DFT results

We ran HSE06 on monoclinic Si3C (C2/m) (-1.5% (001) biaxial strain) and found that its cell volume per atom is 14.6 A^3/atom.
When unstrained ZnO (P63mc) is measured, the volume is 11.90 Å³/atom (293 K, diffraction). We ran MACE-MPA-0 (machine-learned potential) on wurtzite zinc oxide (P63mc) (+1.2% (10-10) biaxial strain) and found that its cell volume per atom is 12.6 A^3/atom.
We ran HSE06 on NaSbSe2 (R-3m) (+1.5% biaxial strain in the (11-20) plane) and found that its cell volume per atom is 26.4 A^3/atom.
We ran r2SCAN+rVV10 on tetragonal SrPtGa3 (I4mm) (under an applied pressure of 5 GPa) and found that its cell volume per atom is 19.0 A^3/atom.
When CuAl2-type In2Cu (I4/mcm) is calculated with HSE06, the cell volume per atom is 20.0 A^3/atom.
When rhombohedral Rh4Bi4Se3S (R3) is calculated with PET-OMAD-S (machine-learned potential), the cell volume per atom is 20.2 A^3/atom.
When monoclinic In2SSe2 (C2/m) is calculated with PBEsol, the cell volume per atom is 25.0 A^3/atom.
When LaAuGa6 (P4/mmm) (at 5 GPa) is calculated with TM, the cell volume per atom is 18.3 A^3/atom.
When In2Ga4PAs5 (Pmm2) (-2.4% uniaxial strain along [001]) is calculated with r2SCAN, the cell volume per atom is 23.9 A^3/atom.
We ran PBEsol on orthorhombic Zr2Co2Sn (Cmmm) and found that its cell volume per atom is 17.0 A^3/atom.
We ran r2SCAN on cubic CuBC4N4 (copper(I) tetracyanoborate) (P-43m) (+1.2% (111) biaxial strain) and found that its cell volume per atom is 15.7 A^3/atom.
We ran r2SCAN on monoclinic CaLa3Cd4Si4 (C2/m) and found that its cell volume per atom is 24.8 A^3/atom.
We ran revTPSS on D03-ordered triiron aluminide and found that its cell volume per atom is 11.4 A^3/atom.
We ran r2SCAN on rhombohedral HfWTi2C4 (R3m) and found that its cell volume per atom is 10.7 A^3/atom.
When Ag2NiSn (P4/mmm) is calculated with PBEsol, the cell volume per atom is 16.1 A^3/atom.
When KN3 (I4/mcm) is measured, the volume is 16.62 Å³/atom (diffraction). We ran vdW-DF3-opt2 on rhombohedral KN3 (potassium azide) (R-3m) and found that its cell volume per atom is 19.6 A^3/atom.